Computed values

## wurtzite AlP
optB86b-vdW results
calculated band gap: 1.95 eV
measured: AlP (zincblende, F-43m): band gap = 2.41 eV (298 K, indirect)

## Sn3SiS4Se4, sheet
LDA results
calculated band gap: 0.57 eV

## quartz (SiO2) (P3221), (0001) slab, 10.9 Å film
HSE06@PBE results
calculated band gap: 5.69 eV
measured: bulk SiO2 (quartz, P3121): band gap = 9.0 eV (approximate)

## Pb5SnO6 (Pm), sheet, 2 layers
r2SCAN+rVV10 results
calculated band gap: 1.83 eV

## Sn2Si2Ge3C (010) (Cm), 5.8 Å film
PBEsol results
calculated band gap: 0.00 eV

## NbWS4 (Cm)
r2SCAN+D3(BJ) results
calculated band gap: 0.00 eV

## LiGaSeS (Cm)
GW (G0W0 from PBE) results
calculated band gap: 1.44 eV

## ordered Ga0.5Al0.5 (100) (Aem2), 9.1 Å film
r2SCAN+D3(BJ) results
calculated band gap: 0.00 eV

## SrPbCl4, (11-20) film, about 8 Å thick ({110} on the underlying cubic axes), with Ca for the outermost Pb
PBE0@PBE results
calculated band gap: 6.05 eV

## KAlTe2 (I4/mcm)
HSE03 results
calculated band gap: 2.21 eV

## α-GeTe (R3m), (11-20) surface, 10.4 Å film
PBE results
calculated band gap: 0.57 eV
measured: bulk GeTe (distorted rock salt, R3m): band gap = 0.6 eV

## Ga4AlPAs4 (100) (I-4m2), 4.0 Å film
PBEsol results
calculated band gap: 1.50 eV

## TaTiB2 (10-10) (R-3m), 3.7 Å film
AM05 results
calculated band gap: 0.00 eV

## TaP (110) (I41md), 7.0 Å film
PBEsol results
calculated band gap: 0.00 eV
measured: bulk TaP (I41md): band gap = 0 eV (metallic, no gap)

## CdHfO3 (001) (C2/m), 21.2 Å film
PBE results
calculated band gap: 2.50 eV

## PdPtSi2 (Pmc21)
LAK results
calculated band gap: 0.00 eV

## RhCo4 (I4/m), (110) surface, 4.0 Å film
PBEsol results
calculated band gap: 0.00 eV

## Sn3Ge4Si3 (Cm)
HSEsol results
remark: doubtful: the step to a band edge, which was taken from another method's bands, may not hold here
calculated band gap: 0.00 eV

## IrCo2Ag (Pmmm), (110) surface, 8.5 Å film
PBEsol results
calculated band gap: 0.00 eV

## PtCu4 (001) (Immm), 13.0 Å film
PBEsol results
calculated band gap: 0.00 eV

## 1T-PtS2 (P-3m1), sheet, 2 layers
HSE06@PBE results
calculated band gap: 1.56 eV
measured: PtS2 (1T layered, P-3m1): band gap = 1.03 eV (few layers, film, 3.8 nm, 77 K, STS)

## Ga2SeS (Pmn21), (100) surface, 3.7 Å film
HSE06@PBE results
calculated band gap: 1.81 eV

## ε-HfH2 (I4/mmm)
optB88-vdW results
calculated band gap: 0.00 eV

## SnSSe (P3m1)
PBE+D3 results
calculated band gap: 0.61 eV
measured: SnSSe (alloy, P-3m1): band gap = 1.59 eV (nanostructure, diffuse reflectance)